First-principles data

Formula & Symmetry & System & Method & Remark & Bulk modulus [GPa] & lab value \\
\hline
monoclinic RbLiAg$_{2}$Se$_{2}$ & C2/m & - & PBEsol & - & 11 & - \\
orthorhombic Ba$_{4}$YAsO$_{8}$ & Cmmm & - & PBEsol & - & 107 & - \\
tetragonal Co$_{4}$RuSi$_{5}$ & P4/m & - & SevenNet-l3i5 (machine-learned potential) & doubtful: it relaxed to a cell whose proportions differ from the given one's by over 8% & 172 & - \\
hexagonal Cs$_{4}$Na$_{2}$SbP & P$\bar{6}$m2 & - & PET-MAD-S 1.6 (machine-learned potential) & - & 12 & - \\
MgAu2In & Fm-3m & - & PET-OMat-S (machine-learned potential) & - & 82 & - \\
CaSr3Pd & I4mm & - & HSE06 & - & 16 & - \\
Au3PSe4 & Pmn21 & - & PBEsol & - & 49 & - \\
tetragonal copper aluminium disulphide & P4$_{2}$/m & in the CuAlSe$_{2}$ lattice & PET-OMat-S (machine-learned potential) & - & 5 & unstrained CuAlS2 (chalcopyrite, I-42d): bulk modulus 94 GPa \\
Cd2SnMg2Se5 & I4mm & - & MACE-MPA-0 (machine-learned potential) & - & 55 & - \\
rhombohedral FeCu$_{2}$Au & R$\bar{3}$m & - & EAM (force field) & - & 128 & - \\
triclinic ZnMgSe$_{2}$ & P1 & - & PET-OMAD-S (machine-learned potential) & - & 53 & - \\
tetragonal WCoNi$_{2}$ & I4/mmm & - & PET-OMat-S (machine-learned potential) & - & 243 & - \\
HfZrSiP & P-6m2 & - & r2SCAN & - & 129 & - \\
ZnSc2GeN4 & I-42m & - & MACE-MPA-0+D3(BJ) (machine-learned potential) & - & 119 & - \\
rhombohedral CsNa$_{2}$As & R3m & - & SevenNet-0 (machine-learned potential) & - & 12 & - \\
tetragonal Co$_{4}$Pd$_{5}$In & P4/mmm & - & r2SCAN & - & 166 & - \\
orthorhombic hafnium titanate & Cmmm & - & PET-OMat-S (machine-learned potential) & - & 212 & HfTiO4 (columbite-type (alpha-PbO2), disordered cations, Pbcn): bulk modulus 147 GPa (ceramic, 300 K, high-pressure x-ray diffraction) \\
Ti2VAu & P42/mmc & - & HSE06 & - & 170 & - \\
monoclinic Ba$_{3}$Sr$_{3}$Pb$_{2}$SbGe$_{3}$ & C2 & - & PBEsol & - & 33 & - \\
rhombohedral Ti$_{4}$SiC$_{2}$N$_{3}$ & R3m & - & PET-OMat-S (machine-learned potential) & - & 243 & - \\
monoclinic Sn$_{3}$GeS$_{4}$Se$_{4}$ & P2/m & - & PET-MAD-S 1.6+D3(BJ) (machine-learned potential) & - & 37 & - \\
tetragonal CuTlTe$_{2}$ & P$\bar{4}$m2 & - & PBEsol+D3(BJ) & - & 52 & - \\
tetragonal ScIrPdB$_{2}$ & I$\bar{4}$m2 & - & HSE06 & - & 235 & - \\
rhombohedral Mg$_{4}$Pd$_{3}$Cd & R$\bar{3}$m & in the Mg$_{4}$Pd$_{3}$Zn lattice & PBEsol & - & 107 & - \\
cubic Mn$_{4}$Se$_{3}$S & P$\bar{4}$3m & - & PBEsol & not the ground state & 37 & - \\
tetragonal NaHg$_{2}$GaS$_{4}$ & I$\bar{4}$2m & - & PBEsol & - & 49 & - \\
BaZnBiSb & I4/mmm & - & PET-OMat-S (machine-learned potential) & - & 33 & - \\
tetragonal Al$_{4}$GaN$_{5}$ & I$\bar{4}$ & - & PBEsol & - & 199 & - \\
WTiCrC3 & P-6m2 & P-6m2 order with 14% unlike pairs & PBEsol & - & 320 & - \\
Ba3CaTi4O10 & I4/mmm & - & PBEsol & - & 134 & - \\
Ni5Sn & C2/m & - & MACE-MPA-0 (machine-learned potential) & - & 172 & - \\
cubic CaLi & Pm$\bar{3}$m & - & HSE06 & - & 16 & - \\